First-principles data

HSE06 gives tetragonal Rb<sub>4</sub>OCl<sub>2</sub> in No. 139 a calculated direct band gap of 1.69 eV.
r²SCAN predicts that Mo2I3Cl3 in Cc has a calculated direct band gap of 2.00 eV.
r2SCAN+rVV10 predicts that orthorhombic NaCN in No. 44 has a calculated direct band gap of 5.92 eV.
PBE gives CsLiWO4 in R3 a calculated direct band gap of 4.68 eV.
r2SCAN+rVV10 predicts that orthorhombic Na<sub>5</sub>LaSe<sub>4</sub> in No. 23 has a calculated direct band gap of 2.71 eV.
HSE06 predicts that tetragonal YAlO<sub>3</sub> in No. 140 has a calculated direct band gap of 5.31 eV.
r2SCAN+U+rVV10 predicts that orthorhombic MoHCl<sub>2</sub> in No. 63 has a calculated direct band gap of 2.85 eV.
HSE06 gives Li4SrBi2 in R-3m a calculated direct band gap of 1.31 eV.
r2SCAN+rVV10 gives tetragonal CsRb<sub>2</sub>Br<sub>3</sub> in No. 139 a calculated direct band gap of 4.81 eV.
HSE06 predicts that NbI3Br in Cmc21 has a calculated direct band gap of 1.34 eV.
HSE06 predicts that tetragonal LiSnTeI in No. 123 has a calculated direct band gap of 0.45 eV.
r2SCANh gives CaCdB2O5 in Pc a calculated direct band gap of 4.71 eV and a crystallographic density D<sub>x</sub> of 4.09 g/cm3.
HSE06 predicts that CsAgTe in I4/mmm has a calculated direct band gap of 2.52 eV.
When HgTe (F-43m) is measured, the band gap is 0 eV (a semimetal, at an unstated temperature). HSE06 predicts that cinnabar HgTe in No. 152 has a calculated direct band gap of 1.19 eV.
HSE06 predicts that orthorhombic Tl<sub>2</sub>Au<sub>4</sub>S<sub>3</sub> in No. 59 has a calculated direct band gap of 1.68 eV.
r2SCAN+U predicts that orthorhombic LiMnF<sub>4</sub> in No. 18 has a calculated direct band gap of 2.08 eV.
r2SCAN+U predicts that LiFe2F6 in P2 has a calculated direct band gap of 0.82 eV.
r2SCAN+U gives tetragonal CsFeTiO<sub>4</sub> in No. 82 a calculated direct band gap of 3.42 eV.
In experiments on Li2BaGeS4 (I-42m), the band gap is 3.66 eV (tetragonal) and the density is 3.303 g/cm³ (tetragonal, calculated from X-ray cell). r2SCANh predicts that Li2BaGeS4 in I-42m has a calculated direct band gap of 3.23 eV, a crystallographic density D<sub>x</sub> of 3.24 g/cm3 and a signed distance to the hull of all other phases (positive above) of -24 meV/atom.
r2SCANh gives cubic Li<sub>5</sub>Cu<sub>3</sub>S<sub>4</sub> in No. 215 a calculated direct band gap of 2.71 eV, a crystallographic density D<sub>x</sub> of 3.40 g/cm3 and a signed distance to the hull of all other phases (positive above) of 10 meV/atom.
HSE06 predicts that triclinic RuAs<sub>2</sub>Te in No. 2 has a calculated direct band gap of 0.50 eV.
PBE predicts that Cs5CuSe3 in R3m has a calculated direct band gap of 1.62 eV.
HSE06 gives hexagonal ScNbN<sub>2</sub> in No. 194 a calculated direct band gap of 0.42 eV.
HSE06 gives monoclinic (H<sub>2</sub>O<sub>2</sub>)(Br<sub>2</sub>) in No. 14 a calculated direct band gap of 3.62 eV.
HSE06 gives monoclinic PbLuCuS<sub>3</sub> in No. 11 a calculated direct band gap of 2.33 eV.
HSE06 gives rhombohedral Pb<sub>2</sub>ZnWO<sub>6</sub> in No. 146 a calculated direct band gap of 4.09 eV, a crystallographic density D<sub>x</sub> of 9.51 g/cm3 and a signed distance to the hull of all other phases (positive above) of 74 meV/atom.
HSE06 gives triclinic K<sub>3</sub>P<sub>7</sub>S<sub>19</sub> in No. 1 a calculated direct band gap of 2.77 eV.
HSE06 predicts that Ti3PdPt2Sn3 in Imm2 has a calculated direct band gap of 1.21 eV.
HSE06 predicts that cubic Na<sub>2</sub>Be<sub>2</sub>O<sub>3</sub> in No. 199 has a calculated direct band gap of 4.85 eV, a crystallographic density D<sub>x</sub> of 2.19 g/cm3 and a signed distance to the hull of all other phases (positive above) of 66 meV/atom.
r²SCAN gives tetragonal RaNd<sub>2</sub>FeO<sub>5</sub> in No. 140 (remark: 4f levels left out) a calculated direct band gap of 0.09 eV.
r2SCAN0 gives tetragonal ordered Na<sub>0.5</sub>Li<sub>0.5</sub>Cl in No. 141 a calculated direct band gap of 8.19 eV, a crystallographic density D<sub>x</sub> of 2.16 g/cm3 and a signed distance to the hull of all other phases (positive above) of 21 meV/atom.
HSE06 predicts that orthorhombic Rb<sub>3</sub>VO<sub>4</sub> in No. 31 has a calculated direct band gap of 4.78 eV.